{"compound": "ordered MoS0.5Se1.5", "space_group": "#25", "system": "neutral missing molybdenum atom (VMo) (site 4 of 4), 48-atom cell", "method": "GW (G0W0 from r²SCAN)", "remark": "doubtful", "calculated widest gap near the Fermi level [eV]": 0.248, "calculated gap between filled and empty levels [eV]": 0.248}
{"compound": "SrNb2O6", "space_group": "#12", "system": "sulfur substitutional on oxygen (SO) (site 1 of 3), 1 in 18", "method": "r2SCAN", "calculated widest gap near the Fermi level [eV]": 3.050, "calculated gap between filled and empty levels [eV]": 3.050, "measured": "undoped SrNb2O6 (P21/c): band gap = 4.18 eV (powder, UV-vis diffuse reflectance absorption edge)"}
{"compound": "YVO4", "space_group": "#141", "system": "tantalum substitutional on vanadium (Ta_V), 1 in 6", "method": "HSEsol", "calculated widest gap near the Fermi level [eV]": 4.507, "calculated gap between filled and empty levels [eV]": 4.507, "measured": "undoped YVO4 (zircon, I41/amd): band gap = 3.8 eV (single crystal, optical absorption and reflectance)"}
{"compound": "MgSiO3 ilmenite", "system": "ruthenium substitutional on magnesium (RuMg), 1 in 14", "method": "DD-r²SCANH", "calculated widest gap near the Fermi level [eV]": 6.855, "calculated gap between filled and empty levels [eV]": 6.855, "measured": "undoped MgSiO3 (enstatite, Pbca): band gap = 8.8 eV (300 K, normal-incidence specular reflectance)"}
{"compound": "ordered In0.2Ga0.2Al0.6As", "space_group": "#8", "system": "neutral missing arsenic atom (VAs) (site 2 of 5), 30-atom cell", "method": "RS-DDH", "remark": "doubtful: a missing or small moment may come from starting with too little spin, or none", "calculated widest gap near the Fermi level [eV]": 0.944, "net spin moment of the cell [μB]": 0.000, "largest spin moment on one atom [μB]": 0.000}
{"compound": "BaAgTeF", "space_group": "#129", "system": "cadmium substitutional on silver (CdAg), 12.5% Cd", "method": "HSE06", "remark": "doubtful: a missing or small moment may come from starting with too little spin, or none", "calculated widest gap near the Fermi level [eV]": 1.869}
{"compound": "Ca2GeP2", "space_group": "#36", "system": "neutral lithium interstitial (Li_i), 30-atom cell", "method": "r2SCAN", "calculated widest gap near the Fermi level [eV]": 0.418, "calculated gap between filled and empty levels [eV]": 0.000}
{"compound": "In2AlAs2Sb", "space_group": "#8", "system": "tellurium substitutional on arsenic (TeAs) (next to 1 Al and 3 In), 1 in 12", "method": "HSE06", "calculated widest gap near the Fermi level [eV]": 0.635, "calculated gap between filled and empty levels [eV]": 0.000}
{"compound": "wolframite-type InVO4", "system": "hydrogen substitutional on oxygen (H_O) (4-fold site), 1 in 32", "method": "DD-RSH-CAM", "remark": "doubtful: the cells may differ in a second way, such as a distortion that only some of them made, so their differences needn't come from the stated change", "calculated widest gap near the Fermi level [eV]": 4.158, "calculated gap between filled and empty levels [eV]": 4.158}
{"compound": "Rb2ZnPo2", "space_group": "#72", "system": "gallium substitutional on zinc (GaZn), 1 in 6", "method": "DD-r²SCANH", "calculated widest gap near the Fermi level [eV]": 1.209, "calculated gap between filled and empty levels [eV]": 0.916, "net spin moment of the cell [μB]": 1, "largest spin moment on one atom [μB]": 0.178}
{"compound": "Mg3Cd3S5Te", "space_group": "#8", "system": "arsenic substitutional on sulfur (AsS) (site 3 of 5), 1 in 15", "method": "M06-SX", "calculated widest gap near the Fermi level [eV]": 1.515, "largest spin moment on one atom [μB]": 0.305}
{"compound": "Cd3Zn4S3Te4", "space_group": "R3m", "system": "Se substituting for S (site 2 of 3), 1 in 9", "method": "CAM-B3LYP", "calculated widest gap near the Fermi level [eV]": 3.168, "calculated gap between filled and empty levels [eV]": 3.168}
{"compound": "RaAlO6I", "space_group": "#149", "system": "neutral interstitial iodine (I_i), 27-atom cell", "method": "HSE06", "remark": "doubtful: the cell's symmetry or starting geometry may have kept it from a lower structure", "calculated widest gap near the Fermi level [eV]": 1.975, "calculated gap between filled and empty levels [eV]": 1.692, "net spin moment of the cell [μB]": 1, "largest spin moment on one atom [μB]": 0.597}
{"compound": "ordered In0.25Ga0.75Te0.75Se0.25", "space_group": "#156", "method": "HSE06+D3(BJ)", "calculated widest gap near the Fermi level [eV]": 1.160, "calculated gap between filled and empty levels [eV]": 1.160}
{"compound": "MgCd4Se2Te3", "space_group": "Cm", "method": "HSE06", "calculated widest gap near the Fermi level [eV]": 1.598, "calculated gap between filled and empty levels [eV]": 1.598}
{"compound": "M-type YTaO4", "system": "lutetium substitutional on yttrium (LuY), 1 in 4", "method": "SOGGA11-X", "calculated widest gap near the Fermi level [eV]": 7.923, "calculated gap between filled and empty levels [eV]": 7.923, "measured": "undoped YTaO4 (C2/c): band gap = 5.0 eV (transmittance)"}